First-principles data

According to r2SCAN meta-GGA, monoclinic BaMgN₄ (C2) has a mean density of states in a window of roughly ±0.4 eV centred on EF of 0.522 states/eV per atom and a maximum zone-centre phonon frequency ω_max of the modelled cell of 1577 cm-1.
According to PET-OMat-S (machine-learned potential), monoclinic CaZnCdGaAl (C2) has a volume of 21.3 Å3/atom.
At the DFT (PBEsol) level, CrRe3Fe2Al2 (Fmmm) shows a G_VRH of 117.4 GPa, a Hill-averaged Young's modulus of 308.2 GPa, a maximum zone-centre phonon frequency ω_max of the modelled cell of 422.7 cm-1, a Poisson's ratio (Hill) of 0.312, a longitudinal sound velocity vl (polycrystalline) of 5.849 km s⁻¹ and a polycrystalline shear wave velocity of 3.056 km s⁻¹.
According to DFT (PBEsol), rhombohedral Pb₂Zn₄S₅Se (R3m) has a CBM effective mass of 0.69 m_0.
At the WC level, orthorhombic InGaPSb (Pmm2) (+1% biaxial strain in the (100) plane) shows a calculated VBM–CBM gap of 0.00 eV.
At the r2SCAN+SOC level, cubic TaRu₂Ge (Fm3̄m) shows a volume of 14.6 Å3/atom.
At the AM05 level, RbHS (Cmcm) (at 6 GPa) shows a volume of 19.3 Å3/atom.
At the DFT (PBEsol) level, ilmenite-type LiNbO₃ (R3̄) shows a lowest zone-center optical phonon frequency (negative if imaginary) of 168.2 cm-1, a relative permittivity εr (electronic contribution, averaged over directions) of 4.489, a static refractive index n(0) averaged over directions of 2.119 and a birefringence n∥ − n⊥ relative to the optic axis of -0.420. Experiment gives LiNbO3 (R3c) an electronic permittivity of 4.5 (single crystal, at 1060 nm, square of refractive index at 1.06 um), a refractive index of 2.15 (at 1300 nm) and a size of the birefringence of 0.0898 (single crystal, at 650 nm).
At the DFT-LDA level, monoclinic Sn₂STeSe₂ (Cm) shows a CBM effective mass of 0.47 m_0.
At the HSE06 hybrid DFT level, rhombohedral Sc₄Au₃Cd (R3̄m) (at 3 GPa) shows a mean density of states in a window of roughly ±0.2 eV centred on EF of 0.480 states/eV per atom.
At the r2SCAN+D4 level, monoclinic CaAlInO₄ (P2₁/m) shows a CBM effective mass of 0.37 m_0.
At the PET-MAD-S 1.6 (machine-learned potential) level, rhombohedral Pb₃Si₄ (R3̄m) shows a lowest zone-center optical phonon frequency (negative if imaginary) of 22.07 cm-1.
According to DFT (PBEsol), rhombohedral TiSn₃S₈ (R3̄m) has a C13 of 21.49 GPa, a C33 of 87.69 GPa, a C44 of 24.94 GPa, a Poisson's ratio (Hill) of 0.243, a longitudinal sound velocity vl (polycrystalline) of 4.272 km s⁻¹ and a polycrystalline shear wave velocity of 2.489 km s⁻¹.
At the rev-vdW-DF2 level, rhombohedral B₃N₂P (R32) (remark: doubtful) shows a CBM effective mass of 0.97 m_0.
According to HSE06 hybrid DFT, rhombohedral BaSbO₃ (R3̄) (remark: without LO-TO splitting) has a highest phonon wavenumber at q = 0 (without LO–TO splitting) of 646 cm-1. In the lab, BaSbO3 (breathing-distorted cubic perovskite, Fm-3m) shows a highest zone-centre phonon of 672 cm⁻¹ (powder, Raman scattering).
According to optB88-vdW, HfTiSe2Te2 (P3m1) has a mean density of states in a window of roughly ±0.2 eV centred on EF of 0.304 states/eV per atom.